According to PET-MAD-S 1.6 (machine-learned potential), TiWTe4 (#8) (remark: doubtful: it includes the strain energy of another functional's geometry) has an E_form of -0.40 eV per atom.
According to MACE-MPA-0 (machine-learned potential), TaK2SbO6 (#225) has an E_form of -2.26 eV per atom.
According to DFT-r2SCAN, Zr3TiO6Se2 (Pm) has an E_form of -2.98 eV per atom.
At the DFT-PBE level, LiH2OCl (#63) (remark: doubtful: it includes the strain energy of another functional's geometry) shows an E_form of -1.37 eV per atom. Experimentally, it has a formation enthalpy of -712.5 kJ/mol (powder, 298.15 K, National Bureau of Standards evaluation of thermochemical measurements).